First-principles data

Q: What does MACE-MPA-0 (machine-learned potential) give for cubic Al₄N₃P (P4̄3m)?
A: The compression modulus is 153 GPa.

Q: What does PET-OMat-S (machine-learned potential) give for hexagonal Mo₂N₃Ti (P6₃/mmc)?
A: The compression modulus is 313 GPa.

Q: What does PBEsol give for SnO (Fm-3m)?
A: The compression modulus is 107 GPa.
When SnO (P4/nmm) is measured, the bulk modulus is 35 GPa (powder, energy-dispersive X-ray diffraction under pressure).

Q: What does PET-MAD-S 1.6 (machine-learned potential) give for La4SbAs3 (Pm-3m)?
A: The compression modulus is 57 GPa.

Q: What does PBE+D3(BJ) give for zinc-blende CdSe (F-43m)?
A: The compression modulus is 50 GPa.
As measured, CdSe (P63mc) has a bulk modulus of 53 GPa.

Q: What does MACE-MPA-0 (machine-learned potential) give for monoclinic ordered PbS₀.₄Se₀.₆ (C2/m)?
A: The compression modulus is 46 GPa.

Q: What does PBE give for CsCl-type AlSc?
A: The compression modulus is 76 GPa.

Q: What does LDA give for antifluorite K2O (Fm-3m)?
A: The compression modulus is 39 GPa.

Q: What does PBE give for cubic caesium (Cs) (Im3̄m)?
A: The compression modulus is 2 GPa.
Experimentally, Cs (Im-3m) has a bulk modulus of 2 GPa (measurement temperature between 1 and 300 K).

Task: estimate the PET-OMAD-S (machine-learned potential) result for orthorhombic C₃HfTa₂ (Immm).
Answer: compression modulus 283 GPa

Q: What does MACE-MPA-0 (machine-learned potential) give for Ti2Si3C5 (P3m1)?
A: The compression modulus is 168 GPa.

Task: estimate the MACE-MPA-0+D3(BJ) (machine-learned potential) result for rhombohedral Cs₂HgO₆S₂ (R3̄m).
Answer: compression modulus 37 GPa

Task: estimate the MACE-MPA-0 (machine-learned potential) result for orthorhombic ordered Ta₀.₂₅Nb₀.₇₅P (Pmm2).
Answer: compression modulus 208 GPa

Task: estimate the LDA result for Heusler Co2MnSi (Fm-3m).
Answer: compression modulus 263 GPa

Q: What does PBE give for cubic tritin tetranitride (Sn₃N₄) (I4̄3d)?
A: The compression modulus is 82 GPa.
In the lab, Sn3N4 (γ, spinel, Fd-3m) shows a bulk modulus of 149 GPa (equation of state).

Q: What does PBEsol give for Sc3InAl2N6 (Cm)?
A: The compression modulus is 216 GPa.

Task: estimate the MACE-MPA-0 (machine-learned potential) result for tetragonal CdLi₂SiTe₄ (I4̄).
Answer: compression modulus 24 GPa

Q: What does SevenNet-l3i5+D3(BJ) (machine-learned potential) give for rhombohedral diindium trisulfide (In₂S₃) (R3̄m)?
A: The compression modulus is 40 GPa.
In experiments on In2S3 (I41/amd), the bulk modulus is 57 GPa (powder, 300 K, synchrotron X-ray diffraction in a diamond anvil cell).

Task: estimate the SevenNet-l3i5 (machine-learned potential) result for CdIn2HfO6 (P-6m2).
Answer: compression modulus 118 GPa

Task: estimate the PBE result for orthorhombic K₂MgO₂ (Immm).
Answer: compression modulus 41 GPa

Q: What does LDA give for Pt (Fm-3m)?
A: The compression modulus is 311 GPa.
In the lab, it shows a bulk modulus of 278 GPa (compressibility).

Q: What does PET-MAD-S 1.6 (machine-learned potential) give for rhombohedral C₄Hf₃Mo (R3̄m)?
A: The compression modulus is 246 GPa.

Q: What does BLYP give for cubic C₃Sn₅ (P4̄3m)?
A: The compression modulus is 59 GPa.

Q: What does PBE give for orthorhombic NbRu₄TaTi₂ (Pmmm)?
A: The compression modulus is 228 GPa.